Calculated properties

Q: What does SevenNet-l3i5 (machine-learned potential) give for Al2LaO6Y (P21/c)?
A: The frequency of the lowest Γ-point optical mode (negative values denote imaginary frequencies) is -86.56 cm-1.

Q: What does MS2 give for ordered Ga0.75Al0.25P (Cm) (+1% (010) biaxial strain) (remark: doubtful: the k-points may have missed a band edge, or a crossing of bands)?
A: The effective mass of electrons is 0.40 m0.

Task: estimate the PET-OMat-S (machine-learned potential) result for Fe2SbTe (P-6m2).
Answer: G_Hill 46.73 GPa, VRH Young's modulus 100.3 GPa, single-crystal elastic constant C11 105.6 GPa, single-crystal elastic constant C12 30.93 GPa, single-crystal elastic constant C13 -5.39 GPa and single-crystal elastic constant C33 105.3 GPa

Task: estimate the r2SCAN result for Hf2PbC (P63/mmc).
Answer: formation energy -0.76 eV per atom

Task: estimate the rev-vdW-DF2 result for C2GePb (P3m1).
Answer: D_calc 8.394 g/cm^3, average distance from each atom to its closest neighbor 2.056 Å, lattice constant a 3.442 Å, c 5.859 Å and average Pb-site bond length (3 nearest neighbors) 2.241 Å

Experiment gives SiC (P63mc) a volume of 10.34 Å³/atom (diffraction).
Q: What does LDA give for 2H-SiC (P63mc) (started as wurtzite)?
A: The volume is 10.2 Å³ per atom.

Q: What does PBEsol give for Cr3Nb3C4 (P-3m1) (at 5 GPa)?
A: The lattice constant a is 3.014 Å, the c is 14.04 Å, the D_calc is 7.257 g/cm^3, the average distance from each atom to its closest neighbor is 2.048 Å and the avg. 1NN shell distance (Cr site) is 2.009 Å.

Task: estimate the PBE result for CoMo2NiSi8 (P2/m) (pressure: 12 GPa).
Answer: average DOS within approximately ±0.4 eV of the Fermi level 0.304 states/eV per atom